cubic La6Al2NO [Fm-3m], -2% (110) biaxial strain; r2SCAN; volume 25.3 Å³ per atom
tetragonal Ba2Mg4Cu2ZnCd [P4mm]; HSEsol; volume 25.5 Å³ per atom
hexagonal Os3Ge [P6_3/mmc]; r2SCAN; volume 14.2 Å³ per atom
monoclinic C16H10ZnN4S4 [C2], -1% (010) biaxial strain; MACE-MPA-0+D3(BJ) (machine-learned potential) (remark: doubtful: it relaxed to a cell whose proportions differ from the given one's by over 8%); volume 12.4 Å³ per atom
hexagonal ordered Mo0.5W0.5N2 [P-6m2], +3% (11-20) biaxial strain; r2SCAN; volume 9.9 Å³ per atom
hexagonal Gd2O3 [P-3m1]; PBEsol; volume 13.9 Å³ per atom [experiment: Gd2O3 (Ia-3): volume = 15.70 Å³/atom (diffraction)]
fcc Ar [Fm-3m]; rVV10 (remark: doubtful: two programs disagree under rVV10); volume 34.6 Å³ per atom
orthorhombic YGa [Cmcm], [100] axis strained uniaxially by +1%; r2SCAN; volume 24.0 Å³ per atom [experiment: unstrained YGa (Cmcm): volume = 23.79 Å³/atom (diffraction)]
PbRu2S6 [P-31m], at 6 GPa; HISS; volume 17.5 Å³ per atom
orthorhombic NiSeO3 [Pnma], -1.5% (001) biaxial strain; MACE-MPA-0 (machine-learned potential) (remark: not the ground state); volume 11.3 Å³ per atom
tetragonal ZrTiIr4Cu2 [P4/mmm]; PBEsol; volume 14.1 Å³ per atom
triclinic Sn4H6Cl10Si4 [P-1]; HSE06+D3; volume 27.6 Å³ per atom
orthorhombic Fe2CoAl2Ga2 [Fmmm]; PET-OMAD-S (machine-learned potential); volume 12.7 Å³ per atom
monoclinic TaW3C2N2 [Cm], [001] axis strained uniaxially by -0.8%; PET-MAD-S 1.6 (machine-learned potential); volume 10.5 Å³ per atom
Zr2HfS2Se4 [P3m1], -1.5% biaxial strain in the (0001) plane; rev-vdW-DF2; volume 23.6 Å³ per atom
tetragonal CS2 [P4_2/mnm]; r2SCAN+rVV10; volume 26.4 Å³ per atom